Computed values

| formula | space group | case | theory | remark | result | experiment |
|---|---|---|---|---|---|---|
| Li12As2BiP | Imm2 | -1.2% uniaxial strain along [010] | r²SCAN | doubtful | hole conductivity effective mass (directional harmonic mean) 0.439 m_0 | - |
| YTaGe | P4/nmm, No. 129 | - | r²SCAN | - | volume per atom 21.1 Å^3/atom | - |
| Nb3W5 | Im-3m, No. 229 | biaxially strained by -3.6% in the (001) plane | HSE | - | volume per atom 15.8 Å^3/atom | - |
| Os2BC | P-6m2 | - | r²SCAN | doubtful: the average over energy may be far from the value at the Fermi level itself, and can even change the other way | electronic DOS in a window of about ±0.4 eV centered on the Fermi energy 0.336 states/eV per atom | - |
| TiRhCoZn | F-43m, No. 216 | - | HSE | - | electronic DOS in a window of about ±0.2 eV centered on the Fermi energy 0.074 states/eV per atom; Hill shear modulus 110.8 GPa; Hill Young's modulus EH 281.6 GPa; C11 328.5 GPa; C12 143.6 GPa; C44 125.0 GPa | - |
| La2Ag2Cu | C2/m, No. 12 | - | r²SCAN | - | formation energy from the elements -0.23 eV atom⁻¹ | - |
| BaCaGeS4 | P21/m, No. 11 | ε = -3% along [100], all other strain components zero | evGW0@PBEsol | - | theoretical Eg (direct) 4.345 eV | - |
| Ba3CaRh2O8 | P-3m1, No. 164 | - | GGA-PBEsol | - | electronic DOS in a window of about ±0.4 eV centered on the Fermi energy 0.470 states/eV per atom; spin polarization near EF 15.92 %; largest atomic spin magnetic moment 0.407 Bohr magnetons | - |
| hexagonal zinc thioindate | P63mc, No. 186 | - | rev-vdW-DF2 | - | volume per atom 23.1 Å^3/atom | volume = 22.63 Å³/atom (diffraction) |
| Cu3AuAg2Zn8 | Pm, No. 6 | at 2.5 GPa | DFT-LDA | doubtful: the cell's symmetry or starting geometry may have kept it from a lower structure | electronic DOS in a window of about ±0.4 eV centered on the Fermi energy 0.226 states/eV per atom | - |
| C14H10Br2 | P21/c, No. 14 | at 1 GPa | MACE-MPA-0+D3(BJ) (machine-learned potential) | doubtful: it relaxed to a cell whose proportions differ from the given one's by over 8% | volume per atom 11.0 Å^3/atom | C14H10Br2 (P21/c) at ambient pressure: volume = 11.83 Å³/atom (293 K, diffraction) |
| Ti2PtSe6 | C2/m | at 4.5 GPa | vdW-DF-C09 | - | volume per atom 20.1 Å^3/atom | - |